r²SCAN+rVV10 predicts that intermetallic LiHf2 (P-3m1) has a formation energy from the elements of 0.04 eV atom⁻¹.

r²SCAN+rVV10 gives ordered NbSe0.5S1.5 (Pm) a ρ of 4.87 g/cm³, a decomposition energy ΔE_d (compound minus competing phases) of 11 meV atom⁻¹ and a cohesive energy per atom of 5.39 eV atom⁻¹.

VASP (RPBE) gives Pt3Au/Ir(111), 400 °C, 10000 Pa (remark: counted from water less hydrogen) a ΔE(O*) of 1.83 eV.

r²SCAN+rVV10 gives Ba5Te2O11 (Immm) a magnetic moment per atom of 0.00 Bohr magnetons per atom.

DFT-r2SCAN predicts that HfSiAs (Pnma) has a mean atomic volume of 17.7 Å^3/atom.

Our DFT code (PBEsol) predicts that HfO2: the (−111) surface of monoclinic HfO2 with 1 N, 1 O and 2 H added, structure dd53fe has an energy difference ΔE with respect to the starting configuration of -0.36 eV.

DFT-r2SCAN predicts that intermetallic Ho2LuNi2 (C2/m) (remark: 4f moments left out; the magnetic order is undecided) has a magnetic moment per atom of 0.05 Bohr magnetons per atom.

Our DFT code (r²SCAN) predicts that Nb-doped MoS2 (10^20.51 cm⁻³) grown at 1100 °C with an anion share of 0.8 (remark: an upper limit) has a log10 of the number of compensating elementary charges per cm³ of 12.

Our DFT code (r²SCAN) predicts that (Ga, Sn)-codoped Ge (N_Ga = 10^20.44 cm⁻³, N_Sn = 10^20 cm⁻³, T_growth = 900 °C) (remark: in holes, at the solubility limit) has a log10 of the doping limit in cm⁻³ of 20.94.

DFT-r2SCAN gives MgNb3O3 (Pm-3m) a formation energy from the elements of -1.67 eV atom⁻¹.

r²SCAN+rVV10 gives P on S's site in InAlS3 (Cmc21) a room-temperature linewidth of the acceptor emission band of 0.40 eV and a HR factor of the defect of 16.8.

DFT-HSE06 predicts that PbInO2Cl (I4mm) has a calculated VBM–CBM gap of 1.83 eV.

DFT-PBE gives the (100) face of potarite (PdHg) a WF of 4.26 eV.

DFT-PBE predicts that Cs2Pt3Pb5 (R-3m) has a ρ of 7.60 g/cm³, a decomposition energy ΔE_d (compound minus competing phases) of 74 meV atom⁻¹, a cohesive energy per atom of 3.44 eV atom⁻¹ and a DOS at the Fermi level of 1.17 per eV per atom.

DFT-HSE06 predicts that PbMgZn3Cl12 (P312) has a calculated VBM–CBM gap of 2.74 eV.

HSE06 with PBEsol spin-orbit and vibrational shifts predicts that Cu2O, doped with 10^18 cm⁻³ Na, grown at 1100 °C with anion share 1 has an acceptor level E_A of 0.145 eV.

DFT-PBE gives the (110) face of intermetallic La3Sc (Pm-3m) a surface energy per unit area of 0.87 J/m².

r²SCAN+rVV10 gives γ-Ag3SI a magnetic moment per atom of 0.00 Bohr magnetons per atom.

DFT-r2SCAN predicts that Li3(SO4)Cl (P4/nmm) has a mean atomic volume of 11.1 Å^3/atom.

HSE06 defect and phase energies in mass-action equilibrium predicts that Cd-doped GaSe (10^17.23 cm⁻³) grown at 700 °C with an anion share of 1 has a supersaturation Δμ of 0.271 eV.

DFT-r2SCAN gives the titanium iridium platinum hydride Ti3Ir9Pt6H2 (C222) (spin polarization neglected) a ρ of 18.66 g/cm³, a cohesive energy per atom of 6.28 eV atom⁻¹ and a DOS at the Fermi level of 0.50 per eV per atom.

DFT-r2SCAN predicts that ilmenite NaBiO3 (R-3) has a formation energy from the elements of -1.28 eV atom⁻¹.

r²SCAN+rVV10 gives the (0001) face of intermetallic Cs2Pd4In3 (P-3m1) a WF of 2.13 eV.

Experimentally, LuOCl (R-3m) has a formation enthalpy of -987.3 kJ/mol, or -3.411 eV/atom (solution calorimetry in 1.000 N HCl). optB86b-vdW predicts that LuOCl (R-3m) has a formation energy from the elements of -3.26 eV atom⁻¹.

PBE segregation energy in McLean's isotherm gives Al_(1−x)Ca_x (x = 0.3%) with 200 nm crystallites and Σ5(310) grain boundaries an intragranular solute content X_g of 0.236 at%.

DFT-r2SCAN gives H in an interstitial position in intermetallic Th3CuAl5 (P-62m) a binding energy of a single interstitial H atom of 0.83 eV, a change in cell volume induced by one extra hydrogen atom of 0.2 Å³ and a change in total magnetization of the cell upon insertion of one H atom of 0.00 Bohr magnetons.

DFT-r2SCAN gives the vanadium tungsten silicide V3W3Si2 (R32) a magnetic moment per atom of 0.00 Bohr magnetons per atom.

r²SCAN+rVV10 predicts that Na3Cu3Se2S (Cmcm) has a magnetic moment per atom of 0.00 Bohr magnetons per atom.

VASP (mBJ) gives a 1.05-µm-thick AlAs layer doped at 1 × 10¹⁵ cm⁻³ (remark: an upper limit) a base-10 logarithm of the tunnel current density at breakdown of -20 A/cm².

DFT-r2SCAN predicts that the rhenium iridium silicide ReIrSi3 (P-4c2) has a ρ of 10.68 g/cm³ and a cohesive energy per atom of 6.18 eV atom⁻¹.

DFT-r2SCAN predicts that rock-salt AmO (remark: the magnetic order is undecided) has a maximum on-site magnetic moment of 6.02 Bohr magnetons, a μ_0M of 0.00 T, an unsigned degree of spin polarisation at E_F of 0.0 % and an energy advantage of parallel spin alignment over the best alternative arrangement of -3 meV per magnetic atom.

DFT-r2SCAN predicts that A15 Mo3Be has a formation energy from the elements of 0.00 eV atom⁻¹.